Calculated properties

FeCuSbAsS₆ in R3 | r2SCAN meta-GGA | density of states within about 0.2 eV of the Fermi level 0.392 states/eV per atom | spin polarisation near the Fermi level -21.48 % | largest spin moment on one atom 0.800 μB
CsSe₃ in P1̄ | r2SCANh | theoretical smallest direct gap 1.579 eV
SnBeS₂ in R3̄m, P = 1.5 GPa | WC | density of states within about 0.2 eV of the Fermi level 0.166 states/eV per atom | mean Fermi velocity 5.233 10⁵ m/s
C₂₀H₁₄S₂ in P2₁/c, P = 3 GPa | rVV10 | volume 8.6 Å³/atom [experiment: C20H14S2 (P21/c) at ambient pressure: volume 10.11 Å³/atom (93 K, diffraction)]
Hf₃STe₅ in P3m1 | rev-vdW-DF2 | formation energy -0.96 eV/atom
C₆H₁₀F₆N₂Si in P2/c, P = 8 GPa | PET-MAD-S 1.6+D3(BJ) (machine-learned potential) | volume 7.4 Å³/atom [experiment: C6H10F6N2Si (P2/c) at ambient pressure: volume 9.40 Å³/atom (100 K, diffraction)]
Zr₆WSb₂ in P6̄2m | OFR2 | formation energy -0.44 eV/atom
In₃GaAs₃Sb in P4/mmm | PET-OMAD-S (machine-learned potential) | shear modulus (Hill average) 20.92 GPa | Young's modulus (Hill average) 56.28 GPa | elastic constant C11 91.19 GPa | elastic constant C12 72.94 GPa | elastic constant C13 20.41 GPa | elastic constant C33 135.8 GPa